Computed values

Compound	Space group	System	Method	Remark	Result	experiment
hexagonal Na3Bi	P63/mmc	(0001) surface, 14.0 Å film	DFT-r2SCAN	-	mean nearest-neighbour distance 3.240 Å; film thickness measured between the outermost atomic centers 11.19 Å; minimum interatomic distance 3.114 Å	-
rocksalt thallium bromide (110) surface	-	13.9 Å slab	HSE06@PBE	-	IP 5.77 eV	-
Al₅GaN₆	R3, No. 146	Pb_Ga, on 1 of 4 sublattice sites	DFT-r2SCAN	-	total magnetization of the cell 1 Bohr magnetons; largest atomic spin magnetic moment 0.167 Bohr magnetons	-
Sn₂HfS₅Se	Cm, No. 8	atomically thin sheet, 1-layer	HSE06@PBE	-	computed E_gap 1.54 eV	-
ZnMgO₂	P4/mmm, No. 123	-	DFT-PBEsol	-	average high-frequency dielectric constant 4.273; isotropically averaged refractive index n(λ → ∞) 2.067	-
Mg3ZnS3O	Amm2	-	HSE06@PBE	-	computed E_gap 3.34 eV	-
ZnSe (zinc selenide)	-	(110) facet, 14.2 Å slab	PBEsol+D3(BJ)	doubtful: it includes the strain energy of another functional's geometry	surface formation energy 0.71 J/m^2	surface energy 0.6 J/m² ((110) face, fracture energy, fracture experiments)
In₅AlAs₆ (010) surface	Cm, No. 8	12.7 Å slab	PET-OMAD-S (machine-learned potential)	-	surface formation energy 0.52 J/m^2	-
double perovskite TiLa₂MgO₆	-	-	DFT-PBEsol	-	mean atomic volume 12.1 A^3/atom	volume 12.10 Å³/atom (diffraction)
GeSiO₄	P4̄2₁m, No. 113	Sb_Si, on 1 of 4 sublattice sites	PBE+D3	doubtful: it includes the strain energy of another functional's geometry	substitutional energy 6.85 eV	-
2H-tungsten disulfide	-	atomically thin sheet, 1-layer	HSE06@PBE	-	computed lowest direct bandgap 2.351 eV	WS2 (P63/mmc): smallest direct gap 1.97 eV (roughly, as the A exciton's energy, at an unstated temperature, by spectroscopic ellipsometry, on exfoliated multilayer flakes)
GeTiO3	R-3	sheet, 2 layers	MS2	-	IP 5.57 eV	-
Li	Im-3m	-	DFT-PBEsol	-	electronic density of states near the Fermi level (within about 0.4 eV) 0.486 states/eV per atom	-
Sn2Ge2Hf3SiO16	Pmm2	-	DFT-HSE06	-	computed E_gap 3.62 eV	-
HfSiC2	R3m	La substituting for Hf, 1 in 7	HSE06@PBE	-	computed largest eigenvalue gap in the neighborhood of the Fermi level 1.196 eV; computed energy gap between occupied and unoccupied states 1.196 eV; total magnetization of the cell 1 Bohr magnetons; largest atomic spin magnetic moment 0.215 Bohr magnetons	-
Pb4HfZr3S12	Pm	-	DFT (LDA)	-	harmonic mean of the directional hole effective masses 0.566 mₑ; formation energy referenced to the Pnma phases of PbZrS₃ and PbHfS₃ 0.103 meV per atom	-
SrBaNb2O6	P4/mmm	-	DFT (LDA)	-	a-axis length 5.692 Å; cell length c 4.013 Å	-
Ge₂N₂O	Cm, No. 8	neutral V_O, 30-atom supercell	HSE06@PBE	-	computed largest eigenvalue gap in the neighborhood of the Fermi level 3.990 eV; computed energy gap between occupied and unoccupied states 3.990 eV	-
PbSi₅C₆	P3m1, No. 156	neutral V_C (site 5 of 6), 36-atom supercell	DFT-PBE	doubtful	total magnetization of the cell 0.322 Bohr magnetons; largest atomic spin magnetic moment 0.027 Bohr magnetons	-
BiSb₃Te₆	Pm, No. 6	-	PBEsol+D3(BJ)	-	computed E_gap 0.00 eV	BiSb3Te6 (alloy, R-3m): band gap 0.17 eV (FTIR absorption edge)
HfTaSi	Ima2	(010) surface, 9.5 Å film	DFT-PBEsol	-	surface formation energy 3.19 J/m^2	-
GaBi (gallium bismuthide)	P4/nmm, No. 129	(001) facet, 18.8 Å slab	MACE-MPA-0 (machine-learned potential)	-	surface formation energy 0.12 J/m^2	-
Mo6AlPt	Pm-3	neutral C interstitial, 32-atom cell, from the pure elements	DFT-PBEsol	-	energy of formation 2.27 eV	-
spinel cadmium indate	Fd3̄m, No. 227	neutral V_Cd, 28-atom supercell	DFT-PBE	-	total magnetization of the cell 2 Bohr magnetons; largest atomic spin magnetic moment 0.436 Bohr magnetons	-